First-principles data

| formula | symmetry | system | expt. | functional | remark | result |
|---|---|---|---|---|---|---|
| YPt5 | P6/mmm | - | - | PBEsol | - | density 16.61 g/cm³; mean distance to the nearest neighbour 2.721 Å; lattice constant a 5.276 Å; lattice constant c 4.415 Å; mean distance from the Pt site to its first shell of neighbours 2.667 Å |
| ordered IrGe0.25Si0.75 | No. 6 | - | - | PBEsol | - | density 13.36 g/cm³; mean distance to the nearest neighbour 2.427 Å; lattice constant a 5.549 Å; lattice constant b 3.303 Å; lattice constant c 6.279 Å; β of the conventional cell 90.13 ° |
| IrMnCoSi | No. 216 | - | - | PBEsol | - | density 11.43 g/cm³; mean distance to the nearest neighbour 2.508 Å; lattice constant a 5.792 Å; mean distance from the Ir site to its 8 nearest neighbours 2.508 Å |
| LaGeNO2 | No. 24 | - | - | r2SCAN | - | density 7.359 g/cm³; mean distance to the nearest neighbour 2.046 Å; lattice constant a 5.483 Å; lattice constant b 5.521 Å; lattice constant c 7.678 Å; mean distance from the Ge site to its 6 nearest neighbours 1.957 Å |
| ordered CdSe0.5Te0.5 | No. 187 | - | - | PBE | - | density 6.729 g/cm³; mean distance to the nearest neighbour 2.960 Å; lattice constant a 4.204 Å; lattice constant c 6.955 Å; mean distance from the Cd site to its 7 nearest neighbours 3.030 Å |
| BaSnTi2O6 | No. 38 | - | - | PBEsol | - | density 5.866 g/cm³; mean distance to the nearest neighbour 1.991 Å; lattice constant a 7.799 Å; lattice constant b 5.637 Å; lattice constant c 5.766 Å; mean distance from the Sn site to its 12 nearest neighbours 2.820 Å |
| B3 beryllium selenide | - | +1% uniaxial strain along [110] | unstrained BeSe (sphalerite, F-43m): density = 4.315 g/cm³ | PBEsol | - | density 4.293 g/cm³; mean distance to the nearest neighbour 2.224 Å; shortest distance from Be to its first shell of neighbours 2.224 Å; longest distance from Be to its first shell of neighbours 2.232 Å; mean transverse strain -0.213 % |
| CuGaSn | I4mm | - | - | PBEsol | - | density 7.780 g/cm³; mean distance to the nearest neighbour 2.701 Å; lattice constant a 3.047 Å; lattice constant c 11.59 Å; mean distance from the Ga site to its 13 nearest neighbours 2.994 Å |
| ZrTa2SnS8 | P2 | - | - | rev-vdW-DF2 | - | density 5.253 g/cm³; mean distance to the nearest neighbour 2.472 Å; lattice constant a 5.705 Å; lattice constant b 7.345 Å; lattice constant c 6.250 Å; β of the conventional cell 90.72 ° |
| tungsten monophosphide | No. 187 | - | WP (Pnma): density = 12.365 g/cm³ (X-ray) | PBEsol | - | density 12.49 g/cm³; mean distance to the nearest neighbour 2.448 Å; lattice constant a 3.214 Å; lattice constant c 3.192 Å; mean distance from the P site to its 6 nearest neighbours 2.448 Å |
| Mg2Hg4S3Te3 | No. 156 | - | - | PBEsol | - | density 6.364 g/cm³; mean distance to the nearest neighbour 2.627 Å; lattice constant a 4.340 Å; lattice constant c 21.27 Å; mean distance from the Mg site to its 4 nearest neighbours 2.583 Å |
| ordered Hf0.25Zr0.75Si | No. 47 | - | - | PBEsol | - | density 6.743 g/cm³; mean distance to the nearest neighbour 2.727 Å; lattice constant a 3.877 Å; lattice constant b 4.663 Å; lattice constant c 7.689 Å; mean distance from the Zr site to its 12 nearest neighbours 2.929 Å |
| Sc3PbC | No. 221 | -1.5% biaxial strain in the (001) plane | - | PBE | - | density 6.351 g/cm³; mean distance to the nearest neighbour 2.442 Å; shortest distance from Sc to its first shell of neighbours 2.246 Å; longest distance from Sc to its first shell of neighbours 2.294 Å; strain normal to the (001) plane 0.608 % |
| spinel trinickel tetrasulfide | - | - | density = 4.77 g/cm³ (cubic, 298 K), a = 9.457 Å (polydymite) | PBEsol | - | density 5.016 g/cm³; mean distance to the nearest neighbour 2.180 Å; lattice constant a 9.306 Å; mean distance from the S site to its 4 nearest neighbours 2.226 Å |
| rock-salt tantalum monocarbide | - | - | density = 14.5 g/cm³ (NaCl type, X-ray density), a = 4.455 Å | PBEsol | - | density 14.65 g/cm³; mean distance to the nearest neighbour 2.219 Å; lattice constant a 4.439 Å; mean distance from the Ta site to its 6 nearest neighbours 2.219 Å |
| Cs2CdPbH6 | No. 225 | - | - | PBEsol | - | density 5.781 g/cm³; mean distance to the nearest neighbour 2.288 Å; lattice constant a 8.792 Å; mean distance from the H site to its 2 nearest neighbours 2.198 Å |
| NiGe | P63/mmc | - | - | PBEsol | - | density 8.009 g/cm³; mean distance to the nearest neighbour 2.406 Å; lattice constant a 3.595 Å; lattice constant c 4.867 Å; shortest distance from Ni to another atom 2.406 Å |
| ordered Mg0.5Cd0.5 | No. 221 | - | - | PBEsol | - | density 5.513 g/cm³; mean distance to the nearest neighbour 2.991 Å; lattice constant a 3.453 Å; mean distance from the Cd site to its 8 nearest neighbours 2.991 Å |
| Sc3GaO6 | No. 146 | - | - | PBE | - | density 4.366 g/cm³; mean distance to the nearest neighbour 2.025 Å; lattice constant a 5.287 Å; lattice constant c 14.16 Å; mean distance from the Sc site to its 6 nearest neighbours 2.137 Å |
| TiCoNiAg | No. 99 | - | - | PBE | - | density 8.318 g/cm³; mean distance to the nearest neighbour 2.551 Å; lattice constant a 3.043 Å; lattice constant c 5.895 Å; mean distance from the Ag site to its 14 nearest neighbours 2.838 Å |
| ordered MoGe0.5Si1.5 | No. 38 | - | - | PBEsol | - | density 7.059 g/cm³; mean distance to the nearest neighbour 2.599 Å; lattice constant a 4.553 Å; lattice constant b 4.554 Å; lattice constant c 7.913 Å; mean distance from the Mo site to its 10 nearest neighbours 2.629 Å |
| gallium(III) phosphide | No. 187 | - | GaP (zinc blende, F-43m): density = 4.138 g/cm³ | PBE | - | density 4.656 g/cm³; mean distance to the nearest neighbour 2.620 Å; lattice constant a 3.654 Å; lattice constant c 3.106 Å; shortest distance from Ga to another atom 2.620 Å |
| ZrGe2O6 | No. 21 | - | - | PBEsol | - | density 3.146 g/cm³; mean distance to the nearest neighbour 1.776 Å; lattice constant a 5.473 Å; lattice constant b 10.25 Å; lattice constant c 6.257 Å; mean distance from the Zr site to its 4 nearest neighbours 1.933 Å |
| TiPtSi4 | No. 38 | - | - | PBEsol | - | density 7.015 g/cm³; mean distance to the nearest neighbour 2.566 Å; lattice constant a 4.224 Å; lattice constant b 3.409 Å; lattice constant c 11.68 Å; mean distance from the Pt site to its 10 nearest neighbours 2.657 Å |
| 2H-tungsten telluride | - | - | WTe2 (Pmn21): density = 9.4 g/cm³ | rev-vdW-DF2 | - | density 9.541 g/cm³; mean distance to the nearest neighbour 2.737 Å; lattice constant a 3.536 Å; lattice constant c 14.11 Å; mean distance from the Te site to its 3 nearest neighbours 2.737 Å |
| iron distannide | No. 69 | - | - | PBEsol | - | density 8.946 g/cm³; mean distance to the nearest neighbour 2.706 Å; lattice constant a 5.252 Å; lattice constant b 9.093 Å; lattice constant c 9.119 Å; mean distance from the Sn site to its 15 nearest neighbours 3.144 Å |
| Ni2CdZnO4 | Cm | - | - | PBE | not the ground state | density 5.906 g/cm³; mean distance to the nearest neighbour 1.994 Å; lattice constant a 11.28 Å; lattice constant b 3.300 Å; lattice constant c 6.550 Å; β of the conventional cell 124.1 ° |
| hcp technetium | No. 194 | - | density = 11.5 g/cm³ (hexagonal, 293.15 K), a = 2.74, c = 4.4 Å (cph) | PBEsol | - | density 11.64 g/cm³; mean distance to the nearest neighbour 2.685 Å; lattice constant a 2.722 Å; lattice constant c 4.354 Å; mean distance from the Tc site to its 12 nearest neighbours 2.704 Å |
| 1T-molybdenum(IV) telluride | No. 164 | at 1 GPa | MoTe2 (hexagonal, P63/mmc) at ambient pressure: density = 7.7 g/cm³ (298 K) | rev-vdW-DF2 | - | density 7.764 g/cm³; mean distance to the nearest neighbour 2.746 Å; shortest distance from Mo to another atom 2.746 Å |
| Bi2Ru2O7 | Fd-3m | +1% biaxial strain in the (001) plane | - | LDA | - | density 9.120 g/cm³; mean distance to the nearest neighbour 2.037 Å; shortest distance from Bi to its first shell of neighbours 2.212 Å; longest distance from Bi to its first shell of neighbours 2.212 Å |
| CaInAs | No. 194 | - | - | PBEsol | - | density 5.177 g/cm³; mean distance to the nearest neighbour 3.040 Å; lattice constant a 4.997 Å; lattice constant c 6.816 Å; mean distance from the In site to its 3 nearest neighbours 2.885 Å |
| ZrZn3 | No. 221 | - | - | PBE | - | density 7.061 g/cm³; mean distance to the nearest neighbour 2.880 Å; lattice constant a 4.073 Å; mean distance from the Zn site to its 12 nearest neighbours 2.880 Å |